When tetragonal K2SnCl6 (P4/mnc, tetragonal) (+1.5% uniaxial strain along [001]) is calculated with PET-MAD-S 1.6 (machine-learned potential), the atomic volume is 28.1 Å³ per atom. In experiments on unstrained K2SnCl6 (P4/mnc), the volume is 27.61 Å³/atom (diffraction).